Crystal & Space group & observed & Method & λep (r2SCAN) \\
\hline
AlB2-type HfB2 & P6/mmm & - & linear response in r2SCAN & 0.14 \\
Mo4ZrHf & F-43m & - & linear response in r2SCAN & 0.28 \\
HfTaAlC & P63mc & - & linear response in r2SCAN & 0.27 \\
ZrSc4N5 & Immm & - & linear response in r2SCAN & 0.29 \\
Ga2Cu2ZrHf & P-6m2 & - & linear response in r2SCAN & 0.17 \\
rock-salt ScS & Fm-3m & electron–phonon coupling constant = 0.61 (rocksalt, ceramic, by McMillan's formula, specific heat with McMillan formula) & linear response in r2SCAN & 0.87 \\
Cd2Hg & I4/mmm & - & linear response in r2SCAN & 0.78 \\
Al2Zn3Ag4 & P-1 & - & linear response in r2SCAN & 0.28 \\
ZnPdY & P-62m & - & linear response in r2SCAN & 0.68 \\
Zn4AuY & P-6m2 & - & linear response in r2SCAN & 0.64 \\
Zr3Sc2N4 & C2/m & - & linear response in r2SCAN & 0.51 \\
ZnAg3Ba4 & Pmm2 & - & linear response in r2SCAN & 0.41 \\
Ni2Sc6N & P2_1/c & - & linear response in r2SCAN & 0.88 \\
Ga2PdY & Cmcm & - & linear response in r2SCAN & 0.37 \\
NiPd3Si4 & P21/m & - & linear response in r2SCAN & 0.35 \\
TiN & - & - & linear response in r2SCAN & 0.75 \\